| crystal | space group | case | method | remark | result | measured |
|---|---|---|---|---|---|---|
| 27R-silicon carbide | - | uniaxial [1-100] strain of -3% | GW (G0W0@r²SCAN) | - | calculated band gap 2.42 eV | unstrained SiC (4H, P63mc): band gap 3.3 eV (indirect) |
| Ba₂ZrSnO₆ | Fm-3m, #225 | - | mBJ | - | calculated smallest direct gap 5.053 eV | BaZr0.5Sn0.5O3 (alloy, Pm-3m): band gap 4.2 eV (UV-vis diffuse reflectance at room temperature) |
| InSn3C3N | Pm | - | r²SCAN | - | mean electron mass 0.08 electron masses | - |
| SrZn₂P | I-4m2, #119 | at the lattice parameters of SrAu₂P | SCAN+rVV10 | - | density of states within about 0.2 eV of the Fermi level 0.354 states/eV per atom; mean Fermi velocity 5.739 10⁵ m/s | - |
| Ba₂AgAuO₄ | C2/m, #12 | - | HSE | - | lowest optical phonon at the zone centre (negative if imaginary) 45.51 cm⁻¹ | - |
| CaLaRhPt | Amm2, #38 | - | r²SCAN | without LO-TO splitting | top optical phonon 186 cm⁻¹ | - |
| CuSn₂ | Fm-3m, #225 | - | r²SCAN | - | energy of formation 0.10 eV per atom | - |
| Cu₂HgPbS₄ | I-42m, #121 | - | HSE | without LO-TO splitting | top optical phonon 317 cm⁻¹ | - |